Computed values

At the rev-vdW-DF2 level, Ge2 Sb1 Sc1 Te5 in P3m1 shows a calculated bandgap of 0.41 eV.
According to DFT-PBEsol, Ga4SbP3 in P-43m (on the lattice of Ga4AsP3) has a calculated bandgap of 0.31 eV.
According to DFT-PBEsol, ordered Ba₀.₅Sr₀.₅ZrO₃ in P4/mmm (+5.4% shear strain between [100] and [001]) has a calculated bandgap of 2.97 eV.
According to GW (G₀W₀@PBE), trigonal LiNbO₃ (+3% biaxial strain in the (0001) plane) has a calculated bandgap of 4.87 eV. Experimentally, unstrained LiNbO3 (R3c) has an optical gap of 3.8 eV (single crystal, onset of fundamental absorption, approximate).
According to GW (G₀W₀@PBE), AlF3 in Pm-3m has a calculated bandgap of 12.44 eV. In experiments on AlF3 (R-3c), the band gap is 11.0 eV (approximate value).
According to revTPSS, K1 Ni1 O9 P3 in R3 has a calculated bandgap of 2.33 eV.
At the DFT-PBEsol level, a sheet of CrSSe (on the lattice of VSSe) shows a calculated bandgap of 0.00 eV.
According to HSE06@PBE, rock salt LiCl in Fm-3m (+2% biaxial strain in the (001) plane, other dimensions held) has a calculated bandgap of 7.54 eV. In the lab, unstrained LiCl (Fm-3m) shows a band gap of 9.5 eV (approximate, exciton absorption not clearly separated, optical absorption).
According to DFT-HSE06, a sheet of Ag1 Cr1 P2 Se6 (+3.6% uniaxial strain in its plane, at right angles to a shortest lattice vector, other dimensions held) has a calculated bandgap of 1.77 eV.
At the DFT-PBE level, ScIn2YN4 in P3m1 (-1.5% biaxial strain in the (11-20) plane) shows a calculated bandgap of 0.80 eV.
According to HSE06@PBE, ordered AlSe₀.₅S₀.₅ in Pmn2₁ has a calculated bandgap of 2.50 eV.
According to DFT-HSE06, wurtzite AlAs (on the lattice of GaAs) has a calculated bandgap of 2.42 eV. In the lab, unstrained AlAs (zinc blende, F-43m) shows a band gap of 2.1 eV (photoresponse of surface barrier contact).